Simulation summary

- tetragonal Th2UPt7 (I4/mmm, tetragonal): r²SCAN calculated Eg 0.00 eV
- orthorhombic AcSBr (Pbca, orthorhombic): r2SCAN+rVV10 cell volume per atom 32.1 Å^3/atom
- monoclinic potassium metathiosilicate (K2SiS3) (C2/m, monoclinic): r²SCAN high-frequency dielectric constant ε∞ (r2SCAN) 3.29
- B2 HfPt (Pm-3m, cubic): r²SCAN cell volume per atom 18.2 Å^3/atom; vs experiment: volume = 16.85 Å³/atom (diffraction)
- Hg–S in GaN: HSE06 multiphonon capture (equal parabolas, linear coupling) plus radiative capture log10 of the capture coefficient for holes -7.96 cm³/s
- orthorhombic bismuth oxysulfide (Bi2O2S) (Pnnm, orthorhombic): r2SCAN+D4 cell volume per atom 17.7 Å^3/atom
- L12 LaPd3: r²SCAN magnetization M 0.00 μ_B/atom
- B1 neptunium arsenide, (1 0 0)-oriented surface: BEEF-vdW, on RPBE's structures E_ads of CO (BEEF-vdW) -0.58 eV
- orthorhombic germanium selenide (GeSe) (Cmc21, orthorhombic): r2SCAN+D4 layer exfoliation energy 25.2 meV Å⁻²
- WAlB (Cmcm), (010) surface: r2SCAN+rVV10 specific surface energy 2.36 J m-2
- hexagonal KNb2S4 (P-6m2, hexagonal): r²SCAN calculated Eg 0.00 eV
- pre-perovskite PTO (I4/m, tetragonal): r2SCAN+rVV10 calculated Eg 2.58 eV
- (111) carbon face of cubic SiC strained by −0.5% with two-thirds of its sites occupied by hydrogen and the rest by chlorine: GGA-PBEsol (remark: counted from the hydrogen-terminated face) surface stress change 0.0590 N/m
- vacancy-ordered double perovskite rubidium hexabromoplatinate: r2SCAN+rVV10 density 5.07 g/cm^3, energy above the convex hull of competing phases -129 meV per atom, cohesive energy (E_coh) 3.04 eV atom⁻¹
- tetragonal Mo5GeB2 (I4/mcm, tetragonal), (1 1 0)-oriented surface: r2SCAN+rVV10 specific surface energy 3.15 J m-2
- orthorhombic Fe3CdAlB3 (Pmmn, orthorhombic): r²SCAN cell volume per atom 10.2 Å^3/atom
- cubic Sr3SnSe4 (I4132, cubic): r2SCAN+rVV10 magnetization M 0.00 μ_B/atom
- HP1-silicon disulfide: r²SCAN density 2.09 g/cm^3, energy above the convex hull of competing phases 5 meV per atom, cohesive energy (E_coh) 4.28 eV atom⁻¹; vs experiment: SiS2 (Ibam): density = 2020 kg/m³, or 2.02 g/cm³ (298 K), cohesive energy = 4.21 eV per atom (heats of formation)
- hexagonal Ca2Ir2I (P-6m2, hexagonal): r²SCAN energy above the convex hull of competing phases -14 meV per atom, density of states at the Fermi level 0.35 per eV per atom
- GaSb, doped with 10^19.95 cm⁻³ Zn, grown at 700 °C with anion share 1: VASP (PBEsol with hybrid band edges) (remark: in holes, at the solubility limit) log10 of the doping limit per cubic centimeter 20.49
- rhombohedral K2CuInCl6 (R3, rhombohedral): rev-vdW-DF2 density 2.94 g/cm^3, energy above the convex hull of competing phases 29 meV per atom
- 10^20.08 cm⁻³ Ga-doped germanium grown at a temperature of 800 °C: VASP (PBEsol) (remark: in holes, at the solubility limit) log10 of the doping limit per cubic centimeter 20.90
- LaRh2P2 (P4/nmm): r²SCAN formation energy per atom -1.23 eV atom⁻¹
- trigonal Y2GeI2 (P3m1, trigonal): r2SCAN+rVV10 calculated Eg 0.49 eV
- YZrTi2Si2 (P4/nmm): PET-OMat, quasi-harmonic to first order, on a structure that the potential relaxed and DFT didn't MLIP-predicted CLTE at T = 300 K, averaged over the three axes 9.4 ppm/°C, mean αL (ML potential, 300–1000 K) 10.1 ppm/°C, Grüneisen γ (300 K, ML potential) 1.36, thermal pressure coefficient at 300 K from a machine-learning potential 2.68 MPa/K, a-axis CTE at 300 K (MLIP) 8.4 ppm/°C, b-axis CTE at 300 K (ML potential) 8.4 ppm/°C
- Sr2ZnF6 (P21/c): GGA-PBEsol magnetization M 0.00 μ_B/atom
- orthorhombic CaNiSi2 (Cmcm, orthorhombic): r²SCAN magnetization M 0.00 μ_B/atom
- NaBH4 (P42/nmc): PET-MAD corrected by r2SCAN, by classical dynamics (remark: an upper limit) log10 of the Na tracer diffusion coefficient (or its upper bound) at 600 K with 2% Na vacancies, from MD with a DFT-corrected potential -6.32 cm²/s, log σ_ion (or upper bound) for Na at T = 600 K and 2% Na-site vacancy concentration -1.64 log₁₀ of S/cm
- monoclinic thorium dicarbide, (1 1 0)-oriented surface: r²SCAN specific surface energy 1.55 J m-2
- scandium aluminate perovskite: r²SCAN calculated Eg 5.19 eV
- rhombohedral YGa3Br6 (R3, rhombohedral): HSE calculated Eg 3.72 eV
- Li2SnF6 (P-31m): r2SCAN+rVV10 formation energy per atom -3.04 eV atom⁻¹